At the SevenNet-l3i5 (machine-learned potential) level, CaCdGeP2 (space group P63mc) (remark: without LO-TO splitting) shows an ω<sub>max</sub>(Γ) of 266 cm⁻¹.

At the PBEsol level, altaite (PbTe) shows a volume per atom of 33 Å³/atom. Experimentally, PbTe (Fm-3m) has a volume of 33.61 Å³/atom (298 K, diffraction).

According to WC, sphalerite TeZn has a theoretical lowest direct band-gap energy E<sub>dir</sub> of 1.236 eV. In experiments on it, the band gap is 2.26 eV (298 K).

At the PBE+D3(BJ) level, CuO<sub>2</sub>Sn (space group P4mm, no. 99) ([100] axis strained uniaxially by -2%) (remark: doubtful) shows a strain energy of 2.479 meV per atom.

At the GFN1-xTB (tight binding) level, WMoS2Se2 (space group P3m1) shows a theoretical E<sub>gap</sub> of 0.2 eV. When WMoS2Se2 (alloy, P63/mmc) is measured, the optical gap is 1.74 eV (nanostructure, UV-Vis absorbance).

At the PBE level, CsCl-type AlRh (at 2.5 GPa) shows a DOS near E<sub>F</sub> (about ±0.2 eV) of 0.276 states/eV per atom and an average v<sub>F</sub> of 5.606 10⁵ m/s.

At the PBEsol level, cristobalite-type GeO<sub>2</sub> (space group P4<sub>1</sub>2<sub>1</sub>2, no. 92) (biaxially strained by -1.6% in the (110) plane) shows a volume per atom of 15 Å³/atom. In experiments on unstrained GeO2 (P42/mnm), the volume is 9.22 Å³/atom (diffraction).

According to optB86b-vdW, cubic BaO<sub>3</sub>Ru (at 8 GPa) has a theoretical E<sub>gap</sub> of 0.0 eV.

At the PBEsol level, Cd2Hg2STe3 (space group Pm) (-1.2% biaxial strain in the (100) plane) shows a strain energy of 1.161 meV per atom and a mean in-plane stress (negative in compression) of -0.496 GPa.

According to PBE, CoMoSi<sub>4</sub> (space group P4/mmm, no. 123) has a volume per atom of 14 Å³/atom.

According to HSE06, CoMnNbTl (space group F-43m, no. 216) (remark: not the ground state) has a max. atomic spin moment m<sub>s</sub> of 3.659 μ_B.

At the PBE level, CuCo2Ge2 (space group Pmma) (-1.6% biaxial strain in the (100) plane) shows a longest Ge bond length in the first coordination shell of 2.628 Å and a strain along the (100) plane normal of 1.237 %.

According to PBEsol, a freestanding sheet of CoFeO<sub>4</sub> (in-plane ε<sub>xx</sub> = ε<sub>yy</sub> = +1%) has a mean distance to the closest neighbouring atom of 1.861 Å, a z<sub>max</sub> − z<sub>min</sub> of the atomic positions of 1.884 Å and a longest O bond length in the first coordination shell of 1.875 Å.

At the PBEsol level, Ru<sub>3</sub>Si<sub>3</sub>VZr<sub>2</sub> (space group Amm2, no. 38) (biaxially strained by +2% in the (001) plane) shows an a-axis length of 3.707 Å, a unit-cell parameter b of 11.33 Å, a c lattice constant of 6.518 Å, a crystal density of 7.532 g/cm³, a mean distance to the closest neighbouring atom of 2.520 Å and a minimum distance from V to its nearest neighbors of 2.605 Å.

According to PBE, NbSe<sub>5</sub>Ta (space group Cm, no. 8) ([001] axis strained uniaxially by +1.5%) has a volume per atom of 32 Å³/atom.

At the PET-OMat-S+D3(BJ) (machine-learned potential) level, GaGeHSr (space group P3m1, no. 156) (biaxially strained by +2% in the (10-10) plane) shows a min. optical phonon freq. at Γ (imag. as negative) of 115.6 cm⁻¹.

According to LDA, FeSe (space group P4/nmm) (remark: doubtful) has a DOS near E<sub>F</sub> (about ±0.2 eV) of 0.696 states/eV per atom and an average v<sub>F</sub> of 2.683 10⁵ m/s.

According to HSE06, NiO (space group P4<sub>2</sub>/mmc, no. 131) has a theoretical lowest direct band-gap energy E<sub>dir</sub> of 2.299 eV. When NiO (R-3m) is measured, the band gap is 3.5 eV (4 K, optical reflectivity).

According to PET-OMat-S (machine-learned potential), AlAsInP (space group Pmm2, no. 25) has a heat of formation of -0.4 eV per atom.

According to MACE-MPA-0 (machine-learned potential), Ge3Si3N8 (space group P31c) (+2% biaxial strain in the (0001) plane) has a volume per atom of 12 Å³/atom.

According to vdW-DF2, a freestanding sheet of SSeSn has a theoretical E<sub>gap</sub> of 0.7 eV.

According to PBEsol, B<sub>3</sub>CoHf<sub>3</sub>Ru<sub>2</sub> (space group Amm2, no. 38) (+2% equibiaxial strain in (100), other strain components zero) (remark: doubtful) has a strain energy of 17.25 meV per atom.

According to PBE, ordered Ga<sub>1.5</sub>Al<sub>0.5</sub>O<sub>3</sub> (space group Cm, no. 8) (at 8 GPa) has an a-axis length of 12.12 Å, a unit-cell parameter b of 3.018 Å, a c lattice constant of 5.757 Å, a crystal density of 5.388 g/cm³, a mean distance to the closest neighbouring atom of 1.831 Å and a minimum distance from Al to its nearest neighbors of 1.772 Å.

At the vdW-DF-cx level, Li<sub>2</sub>PbSn (space group P4/mmm, no. 123) ([110] axis strained uniaxially by -3%) shows a min. optical phonon freq. at Γ (imag. as negative) of 24.72 cm⁻¹.